{"compound": "CaCoSi", "space_group": "P4/nmm", "method": "DFT-PBEsol", "volume [Å³ per atom]": 18.1}
{"compound": "ScNbO4", "space_group": "Cmcm", "method": "MACE-MPA-0 (machine-learned potential)", "volume [Å³ per atom]": 14.8}
{"compound": "ordered Ta0.625Nb0.375N", "space_group": "Amm2", "method": "hybrid DFT (HSE06)", "volume [Å³ per atom]": 10.5}
{"compound": "chalcopyrite CdSnSb2", "method": "DFT (r2SCAN)", "volume [Å³ per atom]": 35.0}
{"compound": "Y3ScAl4O12", "space_group": "Pm", "method": "hybrid DFT (HSE06)", "volume [Å³ per atom]": 9.9}
{"compound": "TaW3N4", "space_group": "C2", "method": "DFT (r2SCAN)", "volume [Å³ per atom]": 10.3}
{"compound": "chalcopyrite ZnGeP2", "space_group": "I-42d", "method": "DFT-PBEsol", "volume [Å³ per atom]": 19.7, "experiment": "volume = 20.05 Å³/atom (diffraction)"}
{"compound": "ordered Al0.75Ga0.25P0.5As0.5", "space_group": "P-1", "method": "PET-OMAD-S (machine-learned potential)", "volume [Å³ per atom]": 22.1}
{"compound": "SrHN", "space_group": "Cmcm", "method": "MACE-MPA-0 (machine-learned potential)", "volume [Å³ per atom]": 15.3}
{"compound": "YSiGeTaO8", "space_group": "I-4m2", "method": "DFT-PBEsol", "volume [Å³ per atom]": 11.4}
{"compound": "Sr2Au2Bi", "space_group": "Cmmm", "method": "DFT (r2SCAN)", "volume [Å³ per atom]": 28.4}
{"compound": "ordered RhPSe0.25S0.75", "space_group": "R3", "method": "DFT (r2SCAN)", "volume [Å³ per atom]": 15.5}
{"compound": "Pt3Ir2Al", "space_group": "Cmmm", "method": "DFT-PBEsol", "volume [Å³ per atom]": 14.5}
{"compound": "ZrTa2", "space_group": "P63/mmc", "method": "r2SCAN+D3(BJ)", "volume [Å³ per atom]": 19.8}
{"compound": "Sc6Ru5", "space_group": "Immm", "method": "hybrid DFT (HSE06)", "volume [Å³ per atom]": 17.7}
{"compound": "Pb2Sn2Te3S", "space_group": "P4/mmm", "method": "SevenNet-0 (machine-learned potential)", "volume [Å³ per atom]": 32.5}